When Ni₂GeSi (No. 11) (+1% isotropic strain within the (001) plane) is calculated with PBEsol, the volume is 12.6 Å³ per atom.
When Pt₇Cu (No. 225) is calculated with PET-OMat-S (machine-learned potential), the volume is 15.2 Å³ per atom. Experiment gives it a volume of 14.77 Å³/atom (diffraction).
We ran SevenNet-0 (machine-learned potential) on NbW2Mo (P2/m) (+2% biaxial strain in the (001) plane) and found that its volume is 16.8 Å³ per atom.
When TaSnTe4 (P2/m) is calculated with r2SCAN+rVV10, the volume is 30.8 Å³ per atom.
We ran PBEsol on TiTaW2Co12 (Amm2) (+1.5% biaxial strain in the (001) plane) and found that its volume is 11.4 Å³ per atom.
We ran PBE on InGaAs₂ (No. 156) (-1.5% isotropic strain within the (0001) plane) and found that its volume is 26.1 Å³ per atom.
When thulium nitride (No. 225) is calculated with PBE, the volume is 14.0 Å³ per atom. Measurements on TmN (Fm-3m) find a volume of 13.90 Å³/atom (diffraction).
We ran PET-OMat-S+D3(BJ) (machine-learned potential) on bismuth bromide (No. 147) and found that its volume is 37.7 Å³ per atom. When BiBr3 (C2/m) is measured, the volume is 36.37 Å³/atom (diffraction).
When ZrNi₇Si₈ (No. 65) is calculated with PET-OMat-S (machine-learned potential), the volume is 12.2 Å³ per atom.
When Er₃CrGe₂ (No. 62) is calculated with PBE, the volume is 22.1 Å³ per atom.
When B1 tantalum carbide is calculated with r2SCAN, the volume is 11.1 Å³ per atom. As measured, it has a volume of 11.04 Å³/atom (diffraction).
When beta-CdP2 (P43212) is calculated with r2SCAN, the volume is 23.3 Å³ per atom. Experimentally, it has a volume of 23.04 Å³/atom (diffraction).
When BaCaZr₂O₆ (No. 65) is calculated with r2SCAN+D3(BJ), the volume is 14.0 Å³ per atom.
We ran PBE on orthorhombic iron disulfide (uniaxial strain ε = +1.6% along [001]) and found that its volume is 13.8 Å³ per atom. When unstrained FeS2 (Pnnm) is measured, the volume is 13.61 Å³/atom (diffraction).
When cesium hexafluorosilicate (No. 225) (at 10 gigapascals) is calculated with CHGNet 0.3.0 (machine-learned potential), the volume is 15.3 Å³ per atom. When Cs2SiF6 (Fm-3m) at ambient pressure is measured, the volume is 19.52 Å³/atom (diffraction).
When Hg7S6Se (R3m) is calculated with SevenNet-l3i5 (machine-learned potential), the volume is 27.6 Å³ per atom.
We ran PBEsol on Ni₂Al₅ (No. 166) (-0.8% isotropic strain within the (0001) plane) and found that its volume is 13.8 Å³ per atom.
When Ge₂Sb₂Se₂Te₃ (No. 8) (-0.75% isotropic strain within the (100) plane) is calculated with SevenNet-l3i5 (machine-learned potential), the volume is 29.6 Å³ per atom.
When PZT 50/50 (No. 25) is calculated with PBEsol, the volume is 13.6 Å³ per atom.
We ran WC on Zr₃Si₃N₈ (No. 166) and found that its volume is 11.0 Å³ per atom.
We ran PBEsol on rock-salt MgS (Fm-3m) and found that its volume is 17.7 Å³ per atom. Measurements on it find a volume of 17.61 Å³/atom (diffraction).
We ran LDA on ZrTiO4 (P-3m1) and found that its volume is 12.2 Å³ per atom.
We ran PBEsol on Zn4Te3S (P-43m) (-0.8% biaxial strain in the (001) plane) and found that its volume is 25.4 Å³ per atom.
We ran LDA on BP (P63/mmc) (-0.5% uniaxial strain along [1-100]) and found that its volume is 15.3 Å³ per atom. Measurements on unstrained BP (F-43m) find a volume of 11.68 Å³/atom (diffraction).